When a (001)-oriented surface of tin disulfide (space group Fd-3m, #227) (5.2 Å thick film) is calculated with HSE06@PBE, the calculated lowest direct bandgap is 2.302 eV. Measurements on bulk SnS2 (CdI2 type, P-3m1) find a smallest direct gap of 2.88 eV (single crystal, forbidden direct transitions, optical absorption). We ran PBE+D3 on a neutral vacant sulfur site (site 1 of 4) in ordered CdS0.8Se0.2 (space group R3m, #160) (vs. pure elements, 30 atoms/cell) (remark: doubtful: it includes the strain energy of another functional's geometry) and found that its formation energy E_f is 3.04 eV. When a (111)-oriented surface of L12 lanthanum tristannide (8.2 Å thick film) is calculated with DFT (PBEsol), the average nearest-neighbor distance is 3.268 Å, the height difference between the highest and lowest nuclei in the film is 5.544 Å and the shortest interatomic distance is 3.230 Å. We ran DFT (PBEsol) on the (10-10) surface of Ru2B3 (space group P63/mmc) (5.0 Å film) and found that its surface energy σ is 2.89 J m-2. We ran DFT (PBEsol) on an iron dopant on a nickel site in VNiSi (space group F-43m, #216) (25% Fe substitution) and found that its M_tot per cell is 1.471 μB and its largest local spin magnetic moment μ_spin is 0.343 μB. When a freestanding sheet of CuScAsCl (space group R3m, #160) (1-layer slab) is calculated with DFT (LDA), the ΔHf is -0.71 eV per atom. When ordered Rb0.5K0.5H (space group R-3m, #166) is calculated with PET-OMAD-S (machine-learned potential), the K0 is 12 GPa. We ran r²SCAN+rVV10 on a sheet of Sb2Se3 (space group Pnma) (2 layers) and found that its VBM depth below vacuum is 5.15 eV. Experimentally, Sb2Se3 (orthorhombic, Pbnm setting, Pnma) has an ionisation energy of 5.13 eV ((100) face, XPS valence band edge and secondary electron cut-off). We ran DFT (r2SCAN) on Cu substituting for Ni in B2 NiGa (space group Pm-3m) (1 in 16) and found that its substitutional energy is 0.70 eV. When a (010)-oriented surface of CoPtAl2 (space group Pmc2_1, #26) (5.2 Å thick film) is calculated with DFT (PBE), the workfunction is 4.31 eV. When Mg2SO (space group I-42d, #122) is calculated with DFT (LDA), the cell volume per atom is 16.7 Å^3/atom. We ran vdW-DF-cx on a neutral Hg interstitial in CdHgZn2Se4 (space group P3m1) (32-atom cell) and found that its calculated occupied-unoccupied gap is 0.000 eV. We ran rev-vdW-DF2 on a freestanding sheet of lead selenide (space group Cmcm, #63) (4-layer-thick film) and found that its VBM depth below vacuum is 4.63 eV. We ran SevenNet-l3i5+D3(BJ) (machine-learned potential) on ordered Mg0.75Cd0.25O (space group P-43m, #215) and found that its VRH shear modulus G is 34.51 GPa, its E_VRH is 93.95 GPa, its largest normal-mode wavenumber at the simulation cell's Brillouin-zone center is 525.6 cm⁻¹, its energy of mixing ΔE_mix (reference states: CdO and MgO, both in space group F-43m) is 9.097 meV atom⁻¹, its Poisson's ratio νH in the Hill approximation is 0.361 and its polycrystalline longitudinal elastic wave velocity vl is 6.329 km/s. We ran PBE+rVV10L on a sheet of In2Ga2SSe3 (space group Cm) (2 layers) (remark: doubtful) and found that its VBM depth below vacuum is 5.95 eV. We ran DFT (PBE) on a (110)-oriented surface of chromium tetraboride (space group Immm, #71) (9.6 Å thick film) (remark: doubtful) and found that its N(E) within ~0.2 eV of EF is 0.324 states/eV per atom. We ran DFT (PBEsol) on a neutral As vacancy in rock-salt AlAs (space group Fm-3m) (54-atom cell, Al-rich) (remark: doubtful) and found that its formation energy E_f is 0.79 eV. When a (11-20)-oriented surface of wurtzite magnesium oxide (9.9 Å thick film) is calculated with MACE-MPA-0+D3(BJ) (machine-learned potential), the surface energy σ is 1.71 J m-2. Experimentally, MgO (Fm-3m) has a surface energy of 1.2 J/m² (experimental). When a (100)-oriented surface of Nb2Mo3 (space group C2/m, #12) (6.5 Å thick film) is calculated with DFT (r2SCAN), the calculated band gap Eg is 0.00 eV. When a (010)-oriented surface of ordered TiSi0.5Ge0.5 (space group Cmmm, #65) (6.5 Å thick film) is calculated with MACE-MPA-0 (machine-learned potential), the surface energy σ is 1.02 J m-2. We ran HSE06@PBE on a (010)-oriented surface of In2AlN3 (space group Imm2, #44) (10.2 Å thick film) and found that its E_vac − E_CBM is 4.24 eV. We ran DFT (PBE) on ordered Si2.5Ge1.5C (space group Cm, #8) and found that its N(E) within ~0.4 eV of EF is 0.159 states/eV per atom. We ran HSE06@PBE on a (001)-oriented surface of KSbS2 (space group C2/c, #15) (8.9 Å thick film) and found that its calculated lowest direct bandgap is 2.168 eV. Experiment gives bulk KSbS2 (C2/c) a band gap of 1.67 eV (polycrystal, 300 K, database entry flagged as not calculated). We ran PET-OMat-S (machine-learned potential) on PdNiGe2 (space group Pmn2_1, #31) (remark: without LO-TO splitting) and found that its top zone-centre optical mode is 254 cm⁻¹. We ran DFT (LDA) on the (100) surface of stishovite (SiO2) (space group P42/mnm) (10.5 Å film) and found that its VBM depth below vacuum is 8.72 eV. In experiments on SiO2 (amorphous), the ionisation energy is 9.4 eV. We ran DFT (PBE) on ordered Sc0.75In0.25N (space group Pm-3m, #221) and found that its CBM effective mass is 0.31 m_e. When CoPdGeSi (space group P2_1, #4) is calculated with DFT (PBE), the N(E) within ~0.2 eV of EF is 0.500 states/eV per atom. When La substituting for Hg in cubic perovskite CsHgF3 (space group Pm-3m) (1 in 7) is calculated with DFT (PBE), the unit-cell edge length a is 4.737 Å, the ⟨d⟩ from the doped site to its 6 NNs is 2.317 Å and the atomic volume change ΔΩ/Ω0 is 4.198 %. We ran WC on a (11-20)-oriented surface of NbVN2 (space group P3m1, #156) (9.2 Å thick film) and found that its N(E) within ~0.2 eV of EF is 0.715 states/eV per atom. When a silicon dopant on an arsenic site (site 2 of 3) in ordered GaP0.4As0.6 (space group Cm, #8) (1 of 9 replaced) is calculated with PET-OMat-S (machine-learned potential), the substitutional energy is 1.18 eV. When LiFeP (space group P4/nmm) is calculated with rSCAN, the N(E) within ~0.2 eV of EF is 0.481 states/eV per atom. When a neutral germanium-on-tellurium antisite (site 4 of 5) in ordered Sn0.2Ge0.8Te (space group Cm, #8) (vs. pure elements, 30 atoms/cell) is calculated with PET-OMat-S (machine-learned potential), the formation energy E_f is 1.27 eV.